First-principles data

Compound & Symmetry & System & Theory & Result & experiment \\
\hline
sodium manganese(III) oxide & C2/c & - & DFT-r2SCAN & site magnetic moment (max.) 3.23 μB; magnetic polarization J 0.00 T; magnetic energy difference ΔE = E_other − EFM (lowest-energy other order) -40 meV per magnetic atom & NaMnO2 (C2/m): ordered moment = 2.92 μB (for Mn, neutron powder diffraction) \\
ReNiBi2AcO9 & P21 & - & r²SCAN+U & atomic volume 14.1 A^3/atom & - \\
Ir8Mg5Tm3 & Pm-3m & - & DFT-r2SCAN & formation energy -0.60 eV atom⁻¹ & - \\
MnNa6N3 & P63/mcm & - & DFT-r2SCAN & formation energy -0.15 eV atom⁻¹ & - \\
YCo4Ge2 & P42/mnm & - & DFT-PBEsol & shear modulus 88 GPa; Young modulus 226 GPa & - \\
Pd2CsAs2 & P4/mmm & non-spin-polarized & DFT-r2SCAN & atomic volume 25.9 A^3/atom & - \\
In7Si8O16Se7 & P-6 & - & r²SCAN+rVV10 & shear modulus 13 GPa; Young modulus 32 GPa & - \\
Rh3EuB2H2 & Cmmm & - & DFT-r2SCAN & atomic volume 10.9 A^3/atom & - \\